HSE06@PBE gives lithium nitrate (space group R$\bar{3}$c) (uniaxial strain ε = +0.75% along [11$\bar{2}$0]) a computed band gap of 5.22 eV.
DFT (PBEsol) predicts that B2 ZnGd has a computed band gap of 0.00 eV.
HSE06@PBE predicts that Al$_4$SnSiO$_{10}$ (space group Amm2) has a computed band gap of 5.53 eV.
DFT (PBE) gives Ga4P2AsSb (space group R3m) a computed band gap of 0.00 eV.
PBEsol+D3 gives antifluorite lithium telluride (space group Fm$\bar{3}$m) a computed band gap of 2.71 eV.
HSE06@PBE gives wurtzite GaN (space group P63mc) (+1.2% biaxial strain in the (11-20) plane) a computed band gap of 2.98 eV. Experimentally, unstrained GaN (P63mc) has a band gap of 3.39 eV (bulk).
hybrid DFT (HSE06) gives titanium dioxide (space group P4$_2$/nmc) (fixed ZrO$_2$ cell) a computed band gap of 3.12 eV. As measured, unstrained TiO2 (phase not stated) has a band gap of 3.3 eV.
DFT (r2SCAN) gives ZrSnS$_4$ (space group Imma) (fixed TiSnS$_4$ cell) a computed band gap of 0.24 eV.
hybrid DFT (HSE06) gives InAlO$_2$ (space group I4mm) (external pressure of 8 GPa) a computed band gap of 3.51 eV.
HSE06@PBE predicts that Ga2AsP (space group Cm) (-2% uniaxial strain along [001]) has a computed band gap of 1.56 eV. When unstrained Ga2AsP (alloy, F-43m) is measured, the band gap is 2.0 eV (300 K).
PW91 predicts that Li$_2$Pd$_4$BiAsO$_8$ (space group P4mm) has a computed band gap of 0.47 eV.
RPBE gives ordered ZnS0.25Se0.25Te0.5 (space group P4/mmm, tetragonal) a computed band gap of 0.00 eV.
revPBE predicts that an isolated sheet of HfSn$_2$Se$_6$ (biaxial strain ε$_∥$ = +0.75%) has a computed band gap of 0.42 eV.
r2SCAN0 predicts that CLLC (space group P4/mmm) (-2% (001) biaxial strain) has a computed band gap of 5.93 eV.
hybrid DFT (HSE06) gives CdI2-type titanium ditelluride (fixed ZrTe$_2$ cell) a computed band gap of 0.00 eV. Measurements on unstrained TiTe2 (P-3m1) find a band gap of 0 eV (metallic, no gap).
hybrid DFT (HSE06) gives Sn$_2$Ge$_3$Se$_3$Te$_2$ (space group R3m) (uniaxial strain ε = -1.2% along [010]) (remark: doubtful: the step to a band edge, which was taken from another method's bands, may not hold here) a computed band gap of 0.20 eV.